Calculated properties

| Formula | Symmetry | Case | observed | Method | Remark | Atomic volume [Å^3/atom] |
|---|---|---|---|---|---|---|
| tetragonal Mn3Ge | I4/mmm | under biaxial strain of -1% in the (100) plane | - | DFT (r2SCAN) | not the ground state | 13.0 |
| monoclinic Rb2Ge2SbBi | Cm | - | - | DFT-PBEsol | - | 34.2 |
| orthorhombic InAl3As4 | Pmm2 | - | - | hybrid DFT (HSE06) | - | 24.1 |
| hexagonal Lu2In | P63/mmc | - | - | GAM | - | 27.9 |
| tetragonal lithium gallium sulfide | I-42d | - | LiGaS2 (Pna21): volume = 19.90 Å³/atom (diffraction) | B3LYP | - | 20.7 |
| tetragonal PtAg5 | P4/mmm | - | - | TM | - | 16.4 |
| Sn5Ge2Si3 | Imm2 | -1.6% biaxial strain in the (100) plane | - | DFT (LDA) | - | 26.6 |
| tetragonal Be2SSe | P-4m2 | +0.8% [110] uniaxial strain | - | PBEsol+D3(BJ) | - | 15.2 |
| BeCN2 | I-4m2 | - | - | DFT (LDA) | - | 9.1 |
| Hf4ZnC2P | P-6m2 | - | - | DFT (r2SCAN) | - | 15.8 |
| hexagonal SrGa5 | P6/mmm | - | - | DFT-PBEsol | - | 20.3 |
| tetragonal Y2Sc2Sn2N | I4/mmm | - | - | PET-OMat-S (machine-learned potential) | - | 22.4 |
| monoclinic In4AlAsN2Sb2 | Cm | - | - | DFT (r2SCAN) | - | 23.2 |
| tetragonal digallium tritelluride | I41md | under biaxial strain of -1.5% in the (001) plane | - | DFT (LDA) | - | 32.2 |
| tetragonal ZnAlBO4 | I-4 | at 12 GPa | - | vdW-DF3-opt1 | - | 9.5 |
| tetragonal Ti3Ge | I4/mmm | - | - | DFT (r2SCAN) | - | 16.1 |
| orthorhombic InGaPAs | Pmm2 | -1.2% [001] uniaxial strain | - | vdW-DF-C09 | - | 24.5 |
| monoclinic Al2In | C2/m | - | - | DFT (r2SCAN) | - | 19.7 |
| trigonal barium silicide | P-3m1 | -1.6% [11-20] uniaxial strain | unstrained BaSi2 (P-3m1): volume = 25.20 Å³/atom (diffraction) | DFT (LDA) | - | 23.9 |
| rhombohedral NaTe | R3m | - | - | vdW-DF2 | - | 34.4 |
| monoclinic Cu2MgSiS4 | Pc | - | Cu2MgSiS4 (Pmn21): volume = 18.83 Å³/atom (293 K, diffraction) | DFT (r2SCAN) | - | 18.7 |
| GaAl4P2As3 | I-4m2 | - | - | GFN1-xTB (tight binding) | - | 21.8 |
| MgHg2Te3 | Cmc21 | - | - | optB86b-vdW | - | 35.1 |
| Ti2WNi | P4/mmm | - | - | DFT (r2SCAN) | - | 14.7 |